r2SCAN meta-GGA predicts that CsAg₂F₃ (Immm) has a lowest optical phonon at the zone centre (negative if imaginary) of 42.58 cm⁻¹.
As measured, CuSbS2 (chalcostibite, Pnma) has a highest zone-centre phonon of 335 cm⁻¹ (film, Raman). r2SCAN meta-GGA gives chalcostibite copper antimony disulfide (P = 2 GPa) (remark: without LO-TO splitting) a highest zone-center phonon frequency of 353 cm-1.
DFT (PBEsol) predicts that BaGa2SiIn (Fmm2) has a calculated band gap of 0.0 eV.
optB88-vdW predicts that Ba₂SnGe (Amm2) (under biaxial strain of +0.75% in the (001) plane) has a volume of 38 Å³/atom.
optB88-vdW gives LaInS2 (R-3m) a bulk modulus of 42 GPa.
PET-OMAD-S (machine-learned potential) gives CSi5 (P2/m) (remark: without LO-TO splitting) a highest zone-center phonon frequency of 825 cm-1.
r2SCAN+D3(BJ) gives Al₃BP₃Sb (Amm2) a calculated smallest direct gap of 1.175 eV.
BEEF-vdW predicts that Hf₂Zr₂O (P4/mmm) has a density of states within about 0.2 eV of the Fermi level of 0.724 states/eV per atom.
DFT (PBEsol) predicts that MgAgNiAl (F-43m) has a lowest optical phonon at the zone centre (negative if imaginary) of 116.5 cm⁻¹, an electron-phonon coupling constant λ of 0.286 and an electrons' mean free path at 300 K of 15.88 nm.
r2SCAN meta-GGA gives TiPtNi₂ (Cmcm) an electron-phonon coupling constant λ of 0.173 and an electrons' mean free path at 300 K of 44.84 nm.
PET-OMat-S (machine-learned potential) predicts that CaAsH (P2₁/m) has a bulk modulus of 39 GPa.
DFT (PBEsol) gives CsZn₂GaSe₄ (I222) a volume of 30 Å³/atom.